DFT results

C3VZr2 (space group P4/mmm) by PET-OMat-S (machine-learned potential) -> isotropic shear modulus μ (Hill approximation) 159.5 GPa, Hill Young's modulus EH 387.2 GPa, elastic tensor component C11 433.0 GPa, elastic tensor component C12 139.8 GPa, elastic tensor component C13 97.95 GPa, elastic tensor component C33 488.9 GPa
AlGeMn (space group I4mm), in the unit cell of MnAlSi by WC -> theoretical band gap 0.3 eV [measured: unstrained AlGeMn (P4/nmm): band gap = 0 eV (metallic, no gap)]
WRu2Ge (space group P4/mmm) by DFT-PBEsol -> directionally averaged resistivity–mean free path product 7.538 10⁻¹⁶ Ω m², (ρλ)_ab 6.709 10⁻¹⁶ Ω m², c-axis resistivity–mean free path product 10.01 10⁻¹⁶ Ω m², Poisson's ratio from the Hill-averaged bulk and shear moduli 0.316, polycrystalline P-wave velocity 5.727 km s⁻¹, polycrystalline transverse sound velocity 2.972 km s⁻¹
GeP6Si2Zn3 (space group C2) by DFT-r2SCAN -> directionally averaged hole effective mass (harmonic mean) 0.267 m_0, highest Gamma-point phonon wavenumber of the calculated cell 493.6 cm⁻¹, ΔH_mix relative to ZnGeP2 (P-4m2) and ZnSiP2 (P-4m2) -0.539 meV/atom
AsMg2N3 (space group Cmc21), in the unit cell of Mg2SbN3 by M08-SO -> theoretical band gap 5.6 eV
Hf2ZnZr3 (space group P4/mmm) by MS-B86bl -> mean density of states in a window of roughly ±0.2 eV centred on EF 1.261 states/eV per atom
MgTlBiCl6 (space group P312) by DFT-r2SCAN -> theoretical smallest valence-to-conduction band gap at the same k-point 4.005 eV
PdGa (space group P213) by DFT (LDA) -> formation enthalpy -0.7 eV atom⁻¹ [measured: formation enthalpy = -143.2 kJ/mol (powder, direct synthesis calorimetry)]
AlPt2SiSr (space group I-4m2) by DFT-r2SCAN -> e-ph resistivity at room temperature (I ∥ ab) 13.73 micro-ohm cm, phonon-limited resistivity along the c axis at room temperature 54.10 micro-ohm cm, λep 0.514, mean free path of electrons at room temperature 6.893 nm
ScHfRuPt (space group F-43m) by DFT (LDA) -> formation enthalpy -0.9 eV atom⁻¹
Ga4InP4Sb (space group Cm) by DFT-PBEsol (remark: doubtful) -> directionally averaged hole effective mass (harmonic mean) 0.143 m_0
Ag2GaInSeTe3 (space group P1) by DFT-HSE06 (remark: without LO-TO splitting) -> highest phonon wavenumber at q = 0 (without LO–TO splitting) 222 cm⁻¹
Ag2LiLuP2 (space group P-3m1) by DFT-PBEsol -> lowest optical-branch frequency at the BZ center (negative for an imaginary mode) 65.90 cm⁻¹
Lu2O4Sr (space group Cmcm) by DFT-r2SCAN -> lowest optical-branch frequency at the BZ center (negative for an imaginary mode) 45.46 cm⁻¹, average κL at room temperature 8.996 W/m-K, mean phonon thermal conductivity κph at room temperature, excluding phonon-isotope scattering 9.016 W/m-K
TaPt (space group Pmma) by DFT-r2SCAN -> formation enthalpy -0.7 eV atom⁻¹
ordered Hf0.75Zr0.25O2 (space group P2/m) by mBJ -> average electron effective mass 1.31 m_0